PET-MAD-S 1.6 (machine-learned potential) run on Al6PAs5 (C222), ε_biax = +1.5% in the (001) plane finished: volume = 23 Å³ per atom
DFT (PBEsol) run on SrPbS2O8 (P-3m1) finished: volume = 16 Å³ per atom
DFT (PBEsol) run on Ti2VSi3 (Amm2), ε_biax = +1.6% in the (100) plane finished: volume = 14 Å³ per atom
DFT (r2SCAN) run on MnPd5 (P-62m) (remark: not the ground state) finished: volume = 15 Å³ per atom
DFT (r2SCAN) run on Zr2PdCu (P4/mmm) finished: volume = 18 Å³ per atom
hybrid DFT (HSE06) run on CoZrF6 (cobalt hexafluorozirconate) (R-3) finished: volume = 17 Å³ per atom; vs experimental value: volume 15.07 Å³/atom (diffraction)
PET-OMat-S (machine-learned potential) run on TiW6Ga (Amm2) finished: volume = 16 Å³ per atom
hybrid DFT (HSE06) run on beta-sodium azide finished: volume = 15 Å³ per atom
PET-OMAD-S+D3(BJ) (machine-learned potential) run on Al7As6Sb (R3m) finished: volume = 23 Å³ per atom
r2SCAN+D4 run on Cs3Ag2Cl2Br3 (I4/mmm) finished: volume = 37 Å³ per atom
hybrid DFT (HSE06) run on CrAl (Pm-3m) (remark: not the ground state) finished: volume = 14 Å³ per atom
BEEF-vdW run on Mg5SSe4 (I4/mmm), +1.5% biaxial strain in the (001) plane finished: volume = 21 Å³ per atom
r2SCAN+rVV10+SOC run on Ga4Al2PSb5 (P3m1) finished: volume = 27 Å³ per atom
hybrid DFT (HSE06) run on MoRuIrO6 (P3m1), ε_biax = +0.5% in the (0001) plane finished: volume = 10 Å³ per atom
EAM (force field) run on CuAg8 (I4/mmm) finished: volume = 17 Å³ per atom
HSE12 run on V6CN2 (P312) finished: volume = 10 Å³ per atom
WC run on KTlI2 (R3m) finished: volume = 41 Å³ per atom
DFT (r2SCAN) run on W2Ga (I4/mcm) finished: volume = 15 Å³ per atom
DFT-LDA run on MgCu2GeSe4 (I-42m) finished: volume = 22 Å³ per atom
hybrid DFT (HSE06) run on KGaGeSeS3 (P1) finished: volume = 27 Å³ per atom
DFT-LDA run on GaAl4P2As3 (I-4m2), uniaxially strained by +0.75% along [110] finished: volume = 21 Å³ per atom
rMS-RPBEl run on MgSiPSb (Cc) finished: volume = 26 Å³ per atom
DFT (r2SCAN) run on Rb2Li2Cd2SeS3 (C2) finished: volume = 25 Å³ per atom
DFT (r2SCAN) run on CaBiAsO6 (P312), ε_biax = +1% in the (11-20) plane finished: volume = 13 Å³ per atom
PET-OMAD-S (machine-learned potential) run on HfZr2AlC4 (Pmmm) finished: volume = 12 Å³ per atom
DFT (r2SCAN) run on Ba2MgTeO6 (Fm-3m) finished: volume = 13 Å³ per atom
DFT (PBEsol) run on MnAlF5 (Immm), ε_biax = +1.6% in the (100) plane finished: volume = 12 Å³ per atom; vs experimental value: unstrained MnAlF5 (Cmcm): volume 12.03 Å³/atom (diffraction)
DFT (PBEsol) run on Cu2HgPbSSe3 (Cm) finished: volume = 24 Å³ per atom
AM05 run on B3AlP3As (Amm2), at 1.5 GPa finished: volume = 14 Å³ per atom
DFT (PBEsol) run on RbO4Cl (I-42m) finished: volume = 19 Å³ per atom; vs experimental value: RbO4Cl (Pnma): volume 16.82 Å³/atom (diffraction)
DFT-LDA run on LaYCu2O6 (R32) finished: volume = 11 Å³ per atom
DFT (r2SCAN) run on Ti4AuC2S (P-6m2) finished: volume = 13 Å³ per atom